| crystal | space group | case | measured | method | remark | cell volume per atom [A^3/atom] |
|---|---|---|---|---|---|---|
| HfNi2Cu intermetallic | I4/mmm | - | - | r2SCAN meta-GGA | - | 13.0 |
| Y2Ta2GeSi | P4mm | - | - | GGA-PBEsol | - | 20.3 |
| YCuAl intermetallic | C2/m | - | - | vdW-DF2 | - | 20.6 |
| Rb2NaLiZn2O4 | Cm | - | - | MACE-MPA-0 (machine-learned potential) | - | 16.1 |
| YLuCo4Ge4 | Cmmm | - | - | PET-OMat-S (machine-learned potential) | - | 15.7 |
| LiZnAs | P63mc | - | - | MS-B86bl | - | 16.9 |
| Co2Pt2IrAl intermetallic | P4mm | - | - | HSE06 hybrid DFT | - | 13.9 |
| InAl3Sb2As2 | Cm | ε_biax = -1.6% in the (010) plane | - | PET-MAD-S 1.6+D3(BJ) (machine-learned potential) | - | 26.4 |
| Sr2AgAs (strontium silver arsenide) | Fm-3m | - | - | MS2 | - | 28.0 |
| ordered PbGe0.75Sn0.25 | Cm | - | - | MACE-MPA-0 (machine-learned potential) | doubtful: it relaxed to a cell whose proportions differ from the given one's by over 8% | 31.8 |
| HfPdGe (hafnium palladium germanide) | P-6m2 | - | - | SCAN | - | 16.5 |
| LiAlO2 (lithium aluminum oxide) | I-42d | - | LiAlO2 (P41212): volume = 10.52 Å³/atom (diffraction) | DFT-LDA | - | 9.7 |
| Rb2KRhF6 (rubidium potassium rhodium fluoride) | Fm-3m | - | volume = 17.48 Å³/atom (diffraction) | DFT-LDA | - | 16.2 |
| Mg4TaNbN6 (magnesium tantalum niobium nitride) | Cm | - | - | SCAN+rVV10 | - | 13.0 |
| chalcopyrite BeGeP2 | - | - | - | GGA-PBEsol | - | 17.2 |
| Cu2In3 intermetallic | P-3m1 | - | - | PET-OMAD-S (machine-learned potential) | - | 18.9 |
| Al4NPAs2 | P-4m2 | - | - | GGA-PBEsol | - | 18.3 |
| CaAl2As2 (calcium aluminum arsenide) | R-3m | - | - | DFT-LDA | - | 22.3 |
| MoCrB2 (molybdenum chromium boride) | Amm2 | - | - | HSE06 hybrid DFT | - | 9.2 |
| ordered AlP0.25As0.75 | Pmm2 | -1.5% [001] uniaxial strain | - | GFN1-xTB (tight binding) | - | 21.5 |
| RaBa2Se3 (radium barium selenide) | P-3m1 | - | - | GGA-PBEsol | doubtful: it relaxed to a cell whose proportions differ from the given one's by over 8% | 36.2 |
| ordered W0.125Mo0.875 | I4/mmm | - | - | EAM (force field) | - | 15.7 |
| HfRuGa5 intermetallic | P4/mmm | - | - | vdW-DF3-opt1 | - | 16.6 |
| CaZnOS | P63mc | -0.75% [11-20] uniaxial strain | - | GGA-PBEsol | - | 16.9 |
| ZrTi3O2S2 | P3m1 | - | - | optB88-vdW | - | 13.0 |
| Ti3S (titanium sulfide) | R-3c | - | - | MACE-MPA-0 (machine-learned potential) | - | 16.8 |
| Sn3O4 | P21/c | +1% uniaxial strain along [001] | - | rVV10 | - | 17.3 |
| TaNi5 | F-43m | +1.2% uniaxial strain along [111] | - | HSEsol | - | 11.2 |
| Sc4Au3In intermetallic | R-3m | ε_biax = -1% in the (10-10) plane | - | GGA-PBEsol | - | 19.4 |
| Mn2AlSi (manganese aluminum silicide) | Immm | - | - | r2SCAN meta-GGA | - | 12.4 |
| monoclinic fergusonite LuNbO4 | - | - | - | SevenNet-l3i5+D3(BJ) (machine-learned potential) | - | 11.9 |
| BaLaMg2 | P4/mmm | - | - | HSE06 hybrid DFT | - | 36.1 |